SnSi7Ge8 (P1) | PBE | a-axis lattice constant: 4.012 Å | lattice constant b: 6.940 Å | lattice constant c: 13.90 Å
(110)-oriented diamond cubic silicon surface, 17.4 Å slab, dangling bonds saturated with H | SCAN | CBM depth below vacuum: 3.73 eV
(11-20)-oriented ordered Hf0.5Zr0.5C surface (R-3m), film thickness 4.9 Å | PBEsol | E_surf: 3.79 J/m2
NiAs-type NiTe (P63/mmc), (11-20) surface, 4.0 Å film | PBE (remark: doubtful: it includes the strain energy of another functional's geometry) | E_surf: 0.28 J/m2
Sb2Te3 (antimony telluride) (R-3m), ultrathin sheet, layer count 3 | WC | ionization potential (IP): 4.63 eV
Zn3Al2S6 (R3), P replacing S (site 4 of 4), 16.7% P doping | r2SCAN | a-axis lattice constant: 6.504 Å | lattice constant c: 18.70 Å | average of the 4 shortest interatomic distances from the doping site: 2.334 Å | atomic volume change ΔΩ/Ω_0: 0.511 %
NbCoSn half-Heusler | PET-OMat-S (machine-learned potential) | mean atomic volume: 17.8 Å^3/atom [measured: volume = 17.57 Å³/atom (diffraction)]
(100)-oriented ordered In0.2Ga0.8P surface (Imm2), film thickness 4.0 Å | HSE06@PBE | CBM depth below vacuum: 3.44 eV